| compound | symmetry | case | theory | remark | result | observed |
|---|---|---|---|---|---|---|
| As6B3Ga2In | #156 | - | LDA | - | energy of formation 0.22 eV per atom | - |
| B4Fe2Ta | #71 | - | PBEsol | - | net moment 0.26 μB per atom | - |
| Al8P7As | Cm | on the lattice of Ga8P7As | rSCAN | doubtful | mean electron mass 0.23 electron masses | - |
| O6ReSr2V | #225 | - | PBEsol | - | elastic constant C44 85.00 GPa; largest spin moment on one atom 0.324 μB | - |
| HfGeO4 (hafnium germanate) | #115 | - | PBEsol | - | volume 10.4 Å³ per atom | HfGeO4 (I41/a): volume = 10.34 Å³/atom (diffraction) |
| hcp silver | #194 | - | CHGNet 0.3.0 (machine-learned potential) | - | shear modulus (Hill average) 15.62 GPa; Young's modulus (Hill average) 43.79 GPa; elastic constant C11 98.26 GPa; elastic constant C12 67.13 GPa; elastic constant C13 59.05 GPa; elastic constant C33 100.5 GPa | Ag (Fm-3m): shear modulus = 27 GPa (approximate); Ag (fcc, Fm-3m): Young's modulus = 75.8 GPa |
| cubic CsGeI3 | Pm-3m | - | r2SCAN | without LO-TO splitting | top optical phonon 69 cm⁻¹ | - |
| delta-tungsten mononitride | - | - | PBEsol | - | density of states within about 0.2 eV of the Fermi level 0.496 states/eV per atom; mean Fermi velocity 7.239 10⁵ m/s | - |
| ordered Ta0.5Nb0.5As | #6 | - | r2SCAN | - | mean distance from the As site to its 5 nearest neighbours 2.583 Å | - |
| Li12ReMoN8 | P-4m2 | - | PBEsol | - | density 3.710 g/cm³; mean distance to the nearest neighbour 1.967 Å; lattice constant a 6.637 Å; lattice constant c 4.851 Å; mean distance from the Re site to its 4 nearest neighbours 1.881 Å | - |
| ordered Ga0.5Al0.5N | #160 | under uniaxial strain of +1.5% in the [11-20] direction | PBE0@PBE | - | calculated smallest direct gap 4.559 eV | - |
| AgBiS2 | R-3m | - | CHGNet 0.3.0+D3(BJ) (machine-learned potential) | - | volume 21.3 Å³ per atom | AgBiS2 (P-3m1): volume = 22.79 Å³/atom (diffraction) |
| RbPbI2Br | Pmmm | - | LDA | - | volume 40.6 Å³ per atom | - |
| NbRu3TaTi | #38 | - | PBEsol | - | energy of formation -0.41 eV per atom | - |
| L12 Au3Pd | #221 | under uniaxial strain of -3% in the [001] direction | PET-OMat-S (machine-learned potential) | - | energy relative to the unstrained cell 1.504 meV/atom; uniaxial stress, positive in tension -0.858 GPa | - |
| ordered GaP0.5As0.5 | #31 | (001) biaxial strain, ε = -1% | GFN1-xTB (tight binding) | without LO-TO splitting | top optical phonon 327 cm⁻¹ | - |